{"compound": "Ca3Cd8", "space_group": "Im-3m", "system": "on the lattice of Ca3Au8", "method": "r²SCAN", "remark": "doubtful", "electronic density of states near the Fermi level (within about 0.4 eV) [states/eV per atom]": 0.402}
{"compound": "sinoite (Si₂N₂O)", "system": "ε_[100] = -2%, uniaxial", "method": "PET-OMat-S (machine-learned potential)", "volume per atom [Å3/atom]": 12.0, "lab value": "unstrained Si2N2O (Cmc21): volume 11.76 Å³/atom (diffraction)"}
{"compound": "tetragonal Hf₂SnSiO₈", "space_group": "I-4m2, #119", "method": "MACE-MPA-0+D3(BJ) (machine-learned potential)", "modulus of rigidity (Hill average) [GPa]": 57.79, "Young's modulus (Voigt–Reuss–Hill average) [GPa]": 158.5, "elastic constant C11 [GPa]": 323.8, "elastic constant C12 [GPa]": 116.9, "elastic constant C13 [GPa]": 141.4, "elastic constant C33 [GPa]": 429.9}
{"compound": "layered LiNiO₂", "space_group": "R-3m, #166", "system": "+1.5% (0001) biaxial strain, out-of-plane dimension fixed", "method": "PBE", "avg. Fermi velocity vF [10⁵ m/s]": 1.512, "spin polarisation in the vicinity of the Fermi level [%]": 99.95, "largest atomic spin magnetic moment [Bohr magnetons]": 0.768, "energy relative to the unstrained structure [meV/atom]": 3.882, "mean in-plane stress σ∥ (positive = tensile) [GPa]": 5.221}
{"compound": "tetragonal BaO", "space_group": "P4/nmm, #129", "method": "r2SCAN+rVV10", "remark": "doubtful", "harmonic mean of the directional hole effective masses [m₀]": 1.637}
{"compound": "orthorhombic Ta₂O₅", "space_group": "Pmm2, #25", "system": "at a pressure of 20 GPa", "method": "PBE", "computed minimum direct band gap [eV]": 2.899, "lab value": "Ta2O5 (Amm2) at ambient pressure: band gap 4.0 eV (powder, diffuse reflectance)"}
{"compound": "LiFeI₄", "system": "two-dimensional crystal", "method": "PBE", "work function Φ [eV]": 5.47}
{"compound": "tetragonal TaW₂", "space_group": "I4/mmm, #139", "method": "PBEsol", "electronic density of states near the Fermi level (within about 0.2 eV) [states/eV per atom]": 0.379, "avg. Fermi velocity vF [10⁵ m/s]": 8.239, "direction-averaged ωp [eV]": 6.867, "bare in-plane plasma frequency ωp,ab [eV]": 7.052, "Drude ħω_p (c-axis component) [eV]": 6.482, "orientation-averaged ρλ product [10⁻¹⁶ Ω m²]": 9.695}